Computed values

compound & space group & case & functional & remark & result & experimental value \\
\hline
La$_2$MnRh$_4$Ge$_3$ & P$\bar{4}$m2 & neutral rhodium monovacancy (V$_\text{Rh}$) (site 2 of 3), simulation box of 30 atoms & r2SCAN & not the ground state & density of states within about 0.4 eV of the Fermi level 0.575 states/eV per atom; spin polarisation near the Fermi level -4.60 %; net spin moment of the cell 12.25 μB; largest spin moment on one atom 4.032 μB & - \\
CuPd7Ag10 & Cm & middle pair & r2SCAN & - & density of states within about 0.4 eV of the Fermi level 0.326 states/eV per atom & - \\
ZnGeO3 & Pnma & Ru substituting for Ge, 1 in 8 & PBEsol & - & net spin moment of the cell 2 μB & - \\
Mg2Au4AgZn & P4/mmm & - & r2SCAN & - & lattice constant a 4.402 Å; lattice constant c 6.984 Å & - \\
Ru2B3 & P63/mmc & S substituting for B (6-fold site), 1 in 24 & r2SCAN+SOC & doubtful: it includes the strain energy of another functional's geometry & substitution energy 2.45 eV & - \\
Hf$_3$S$_2$SeTe$_3$ & R3 & 2D sheet, 1 monolayer & rev-vdW-DF2 & doubtful: it includes the strain energy of another functional's geometry & formation energy -1.11 eV/atom & - \\
BaZnAlSi2 & I-4m2 & (100) surface, 4.4 Å film & MS0 & - & density of states within about 0.2 eV of the Fermi level 0.778 states/eV per atom & - \\
Cd$_4$Te$_2$SSe & Cm & - & LAK & doubtful: it includes the strain energy of another functional's geometry & formation energy -0.71 eV/atom & - \\
Sc$_3$ZrSn$_2$N$_2$ & P3m1 & molybdenum dopant on a zirconium site (Mo$_\text{Zr}$), 1 out of 4 & r2SCAN & - & lattice constant a 3.270 Å; lattice constant c 14.46 Å; mean distance from the doped site to its 3 nearest neighbours 2.299 Å; change in volume per atom -1.528 % & - \\
CoSn$_4$(110) slab & I4$_1$/acd & slab thickness = 6.5 Å & HSE06 & doubtful: it includes the strain energy of another functional's geometry & surface energy 0.74 J/m2 & - \\
rhombohedral CrCl$_3$ & - & 2D sheet, 2 ML & vdW-DF-C09 & - & calculated band gap 1.66 eV & CrCl3 (2D monolayer of edge-sharing CrCl6 octahedra, R-3): band gap 2.68 eV (monolayer, film, 4.3 K, scanning tunnelling spectroscopy) \\
FePt$_4$Ni$_4$ & I4/mmm & - & PBEsol & - & density of states within about 0.4 eV of the Fermi level 1.067 states/eV per atom; spin polarisation near the Fermi level -26.29 %; largest spin moment on one atom 3.010 μB & - \\
SnGe5 & Cmc21 & (110) surface, 12.3 Å film, hydrogen-capped & TM & - & electron affinity 3.56 eV & - \\
Ti$_2$TaNbN$_4$(100) slab & I4/mmm & slab thickness = 10.8 Å & HSEsol & - & density of states within about 0.2 eV of the Fermi level 0.327 states/eV per atom & - \\
Mg2TiO4 & P4122 & Ga substituting for Ti, 1 in 4 & HSE06 & - & calculated widest gap near the Fermi level 3.855 eV; calculated gap between filled and empty levels 0.382 eV; net spin moment of the cell 1 μB; largest spin moment on one atom 0.375 μB & - \\
Mg2MnI3Br3 & P1 & - & PBEsol & - & net magnetic moment 0.56 μB/atom & - \\
Rb$_2$NaInI$_4$ & P2/m & tellurium dopant on an iodine site (Te$_\text{I}$) (next to 2 In, 1 Na and 3 Rb), 1 out of 16 & r2SCAN+D3(BJ) & - & net spin moment of the cell 1 μB; largest spin moment on one atom 0.257 μB & - \\
Ta$_3$NbC & P$\bar{1}$ & neutral tantalum monovacancy (V$_\text{Ta}$) (site 2 of 3), relative to the pure elements, supercell of 30 atoms & vdW-DF3-opt2 & doubtful: it includes the strain energy of another functional's geometry & formation energy 4.28 eV & - \\
Mg2LaNbN4 & Pmn21 & Ce substituting for La, 1 in 4 & PBEsol & - & net spin moment of the cell 1 μB; largest spin moment on one atom 0.696 μB & - \\
MgSb$_2$F$_8$ & C2/m & 2D sheet, 1 monolayer & PBEsol+D3(BJ) & doubtful: it includes the strain energy of another functional's geometry & formation energy -2.51 eV/atom & - \\
Hf5PtZn4 & P4/mmm & (101) surface, 12.9 Å film & HSE06 & - & density of states within about 0.2 eV of the Fermi level 0.499 states/eV per atom & - \\
V$_3$CrAl$_2$C$_2$ & P3m1 & - & PBEsol+DMFT & - & largest lasting moment of a d shell in the paramagnet 0.246 μB; largest instantaneous moment of a d shell 1.922 μB; mass enhancement of the quasiparticles 1.228 & - \\
ilmenite-type ZnTiO3 & R-3 & (10-11) surface, 8.4 Å film & rigid-ion Morse (force field) & - & surface energy 1.67 J/m2 & - \\
RuPdGa$_2$ & - & (110)-cut slab, thickness: approx. 9 Å & HISS & - & density of states within about 0.2 eV of the Fermi level 0.250 states/eV per atom & - \\